- tetragonal Nb6IrPd intermetallic [I4/mmm, no. 139]: HSE12s volume 17 Å³ per atom
- MgAl2Ge2 [P-3m1]: DFT-r2SCAN volumetric mass density 3.779 g/cm^3, mean nearest-neighbor separation 2.585 Å, length of lattice vector a 4.093 Å, unit-cell edge length c 6.770 Å, average distance from the Mg site to its 6 nearest neighbors 2.878 Å; vs expt.: a = 4.117, c = 6.787 Å (X-ray powder diffraction)
- orthorhombic magnesium zinc oxide Mg3ZnO4 [Pmmm, no. 47]: DFT-PBEsol min. optical phonon freq. at Γ (imag. as negative) 150.6 1/cm, mean phonon thermal conductivity κph at a temperature of 300 K 18.77 W/m-K, κl,avg (300 K, no isotope scattering) 19.37 W/m-K
- monoclinic SnN3Cl [P2_1/m, no. 11]: DFT-PBEsol volumetric mass density 4.001 g/cm^3, mean nearest-neighbor separation 1.760 Å, length of lattice vector a 5.410 Å, unit-cell parameter b 4.053 Å, unit-cell edge length c 7.510 Å, lattice angle β of the conventional cell 98.59 degrees
- Hf4N [Pm-3m], -1.5% uniaxial strain along [001]: DFT-HSE06 min. optical phonon freq. at Γ (imag. as negative) 82.63 1/cm
- Y3Ir2Pd [P4/mmm]: DFT-PBEsol direction-averaged Drude plasma frequency 5.076 eV, basal-plane Drude plasma energy ħω_p 4.658 eV, c-axis Drude plasma frequency 5.823 eV, ⟨ρλ⟩ (orientational average) 12.15 10⁻¹⁶ Ω m², in-plane ρ0 × λ (⊥ c) 12.61 10⁻¹⁶ Ω m², ρ0λ along c 11.34 10⁻¹⁶ Ω m²
- tetragonal TiRuNi2 intermetallic [P4/mmm, no. 123]: DFT-PBEsol (remark: without LO-TO splitting) ω_max(Γ) 270 1/cm
- tetragonal BaTa2O6 (barium metatantalate) [P4/mmm, no. 123]: DFT-PBEsol (remark: doubtful: two programs disagree under PBEsol) εs 135; vs expt.: BaTa2O6 (phase not stated): static permittivity = 22 (film, sputtered)
- Pt7Ag [Fm-3m]: PET-OMat-S (machine-learned potential) incompressibility 224 GPa
- Ba2CdTe2F2 [P-4m2], on the lattice of Ba2ZnTe2F2: SevenNet-0 (machine-learned potential) (remark: without LO-TO splitting) ω_max(Γ) 251 1/cm
- 1T-stannic selenide [P-3m1, no. 164]: rVV10 lattice thermal conductivity perpendicular to the c axis at room temperature 5.245 W/m-K; vs expt.: thermal conductivity = 6.9 W/(m K) (single crystal, in the basal plane, 300 K, laser flash)
- WC-type tantalum(III) nitride: DFT-r2SCAN (remark: without LO-TO splitting) ω_max(Γ) 548 1/cm
- tetragonal barium strontium titanium nitride BaSrTi2N4 [I-4, no. 82]: r²SCAN-L volume 16 Å³ per atom
- Ta2CrFe [P4/mmm]: DFT-PBEsol min. optical phonon freq. at Γ (imag. as negative) 89.18 1/cm
- davemaoite (monocalcium silicate) [Pm-3m, no. 221]: r²SCAN+D3(BJ) εs 19; vs expt.: CaSiO3 (wollastonite, P-1): static permittivity = 6.17 (293 K)
- trigonal magnesium yttrium nickel phosphide MgYNi2P2 [P-3m1, no. 164]: DFT-HSE06 ΔHf -1.0 eV per atom
- monoclinic Pb3GeSe8 [P2/m, no. 10]: r²SCAN+rVV10 DOS within ~0.4 eV of EF 0.449 states/eV per atom, highest phonon frequency at q = 0 for the cell used in the calculation 174.2 1/cm
- stannite-type CuMn2InSe4, (001)-plane biaxial strain: -1.5%: DFT-HSE06 min. optical phonon freq. at Γ (imag. as negative) 58.48 1/cm
- Mn5As [Cmmm], on the lattice of Co5As: DFT-PBEsol (remark: doubtful) min. optical phonon freq. at Γ (imag. as negative) 151.8 1/cm
- monoclinic calcium cadmium aluminum oxide CaCdAl8O14 [C2, no. 5]: r²SCAN+D4 εs 9
- monoclinic Zn4Mg2Se4TeS [Cm, no. 8]: PET-MAD-S 1.6 (machine-learned potential) min. optical phonon freq. at Γ (imag. as negative) 47.27 1/cm
- cubic RhPTe [P2_13, no. 198]: DFT-HSE06 theoretical min. direct gap 1.706 eV
- monoclinic Ga2AlB3N2P4 [Cm, no. 8], (001)-plane biaxial strain: +1.5%: DFT-r2SCAN (remark: without LO-TO splitting) ω_max(Γ) 895 1/cm
- Mg2ZnP2 [P3m1], on the lattice of Mg2ZnAs2: DFT-HSE06 theoretical min. direct gap 1.772 eV